According to GGA-PBEsol, CdTe has a calculated direct band gap of 0.644 eV. Experimentally, it has a band gap of 1.56 eV (zincblende, 300 K). At the GGA-PBEsol level, GaBAsSb in R3m shows a lowest optical phonon frequency at Γ (imaginary shown as negative) of 69.98 cm^-1. According to PET-MAD-S 1.6 (machine-learned potential), SbAl$_2$P$_2$As in P3m1 has a formation enthalpy of -0.28 eV per atom. At the TPSS level, zinc-blende ZnS in F-43m (biaxial ε$_∥$ = +3%, (001) plane) shows a hole conductivity effective mass (directional harmonic mean) of 0.392 m₀, a ΔE vs. the undeformed cell of 4.368 meV/atom and a ⟨σ$_∥$⟩ (tension positive) of 1.859 GPa. When unstrained ZnS (zincblende, F-43m) is measured, the hole mass is 0.59 m_e (300 K). At the r²SCAN level, alpha-GeTe (under 0.5 GPa pressure) shows a ΔV/V of -1.631 %. According to GGA-PBEsol, CsKI$_2$ in P4/mmm has an incompressibility of 11 GPa. According to DFT-LDA, Ga$_4$As$_3$Sb in I-42m has a formation enthalpy of -0.26 eV per atom. At the GGA-PBEsol level, HgZnSSe in R3m shows a cell volume per atom of 23.7 Å³/atom. According to GGA-PBEsol, layered perovskite K$_2$MgF$_4$ has a lowest optical phonon frequency at Γ (imaginary shown as negative) of 110.7 cm^-1, an average κ$_L$ at 300 K of 3.129 W/(m·K), a 300 K lattice thermal conductivity (LTC) transverse to the c axis of 3.720 W/(m·K), a lattice contribution to the c-axis thermal conductivity at 300 K of 1.948 W/(m·K) and an isotopically pure lattice thermal conductivity κ$_{pure}$ at 300 K, averaged over x, y and z of 3.150 W/(m·K). At the GGA-PBEsol level, hexagonal close-packed Zn (under 15 GPa pressure) shows an average DOS within approximately ±0.2 eV of the Fermi level of 0.164 states/eV per atom, an average Fermi velocity of 14.88 10⁵ m/s, an unscreened plasma energy averaged over polarisation directions of 9.524 eV, a free-carrier plasma energy in the ab plane of 8.313 eV, a c-axis unscreened plasma energy of 11.57 eV and a ρ$_{0λ}$ averaged over transport directions of 8.834 10⁻¹⁶ Ω m². As measured, Zn (P63/mmc) at ambient pressure has a plasma energy of 10 eV and a plasma energy of 10.01 eV. At the r²SCAN level, HfZr$_3$N$_4$ in P4/mmm (remark: without LO-TO splitting) shows an ω$_{max}$(Γ) of 516 cm^-1. At the WC level, TaNbRu$_2$ in P4/mmm shows an average DOS within approximately ±0.2 eV of the Fermi level of 0.841 states/eV per atom and an average Fermi velocity of 4.141 10⁵ m/s. At the PET-OMAD-S (machine-learned potential) level, Be$_2$TeS in P-4m2 shows an excess enthalpy over a mechanical mixture of F-43m BeTe and F-43m BeS of 101.0 meV/atom. At the PET-OMAD-S (machine-learned potential) level, Zr$_2$NbCN$_2$ in P3m1 shows a cell volume per atom of 11.6 Å³/atom. At the GGA-PBEsol level, ZnSe (biaxial ε$_∥$ = +0.75%, (001) plane) shows a hole conductivity effective mass (directional harmonic mean) of 0.212 m₀, a ΔE vs. the undeformed cell of 0.542 meV/atom and a ⟨σ$_∥$⟩ (tension positive) of 0.580 GPa. Experimentally, unstrained ZnSe (F-43m) has a hole mass of 0.6 m_e (density-of-states). At the rev-vdW-DF2 level, cubic ReO$_3$ (biaxial ε$_∥$ = +2.4%, (001) plane) (remark: doubtful) shows an average DOS within approximately ±0.2 eV of the Fermi level of 0.244 states/eV per atom. At the r²SCAN level, sudburyite (PdSb) shows a ρλ perpendicular to the c-axis of 10.12 10⁻¹⁶ Ω m² and a ρ × λ parallel to the c axis of 10.34 10⁻¹⁶ Ω m². According to WC, rock-salt BaTe in Fm-3m (biaxial ε$_∥$ = -1%, (110) plane) (remark: doubtful) has a CBM effective mass of 0.35 m₀. At the MACE-MPA-0 (machine-learned potential) level, HfVWC$_2$ in R3m shows a C$_{44}$ of 81.58 GPa, a Poisson's ratio ν$_H$ in the Hill approximation of 0.333, an isotropic aggregate V$_P$ of 5.691 km/s, an isotropic aggregate V$_S$ of 2.850 km/s and a θ$_D$ from elastic constants of 415.3 K. According to GGA-PBEsol, rock-salt LaS (under 0.5 GPa pressure) has an electron-phonon resistivity at 300 K of 14.1 uOhm cm. When LaS (cubic, Fm-3m) at ambient pressure is measured, the resistivity is 25 μΩ cm. At the GGA-PBEsol level, Ti$_2$Cd in I4/mmm ((001) biaxial strain, ε$_∥$ = +1.6%, ε$_⊥$ = 0) shows an electron-phonon resistivity at 300 K of 44.0 uOhm cm. According to MACE-MPA-0 (machine-learned potential), RuAlN$_2$ in P-4m2 (remark: doubtful: it relaxed to a cell whose proportions differ from the given one's by over 8%) has a lowest optical phonon frequency at Γ (imaginary shown as negative) of 82.87 cm^-1. According to GGA-PBEsol, alpha-quartz SiO$_2$ ([0001] axis strained uniaxially by +1.2%) has a ΔE vs. the undeformed cell of 0.377 meV/atom and an applied uniaxial stress (σ > 0 for tension) of 1.073 GPa. At the PET-OMat-S (machine-learned potential) level, YTiSn in P4/nmm (remark: without LO-TO splitting) shows an ω$_{max}$(Γ) of 216 cm^-1. At the PBEsol+D3(BJ) level, MgZnO$_2$ in P-6m2 (biaxial ε$_∥$ = +1%, (0001) plane) shows a calculated direct band gap of 1.761 eV. Measurements on MgZnO2 (alloy, P63mc) find a band gap of 4.5 eV (film). According to HSE, Rb$_2$PtC$_2$ in P-3m1 has a calculated band-gap energy of 1.75 eV. At the GGA-PBEsol level, Ga$_4$P$_3$As in P-4m2 shows a C$_{33}$ of 128.6 GPa, a C$_{44}$ of 63.95 GPa, a Poisson's ratio ν$_H$ in the Hill approximation of 0.243, an empirical Vickers hardness estimate of 7.634 GPa, an isotropic aggregate V$_P$ of 5.763 km/s and an isotropic aggregate V$_S$ of 3.359 km/s. At the mBJ level, K2NiF6 in Fm-3m (on the lattice of K2SiF6) shows a calculated direct band gap of 4.124 eV. At the PBEsol+D3 level, fluorite-type BaF$_2$ (under 12 GPa pressure) shows a cell volume per atom of 16.7 Å³/atom. When BaF2 (Fm-3m) at ambient pressure is measured, the volume is 19.86 Å³/atom (diffraction). According to GGA-PBEsol, NaTaN$_2$ in R-3m (biaxial ε$_∥$ = -1.6%, (11-20) plane) has an incompressibility of 161 GPa. According to MEAM (force field), MoSi2-type Ti2Pd in I4/mmm (-0.75% biaxial strain in the (001) plane) (remark: doubtful: it relaxed to a cell whose proportions differ from the given one's by over 8%; without LO-TO splitting) has an ω$_{max}$(Γ) of 262 cm^-1. At the GGA-PBEsol level, AgCuAl$_2$ in P4/mmm shows a lowest optical phonon frequency at Γ (imaginary shown as negative) of 75.51 cm^-1.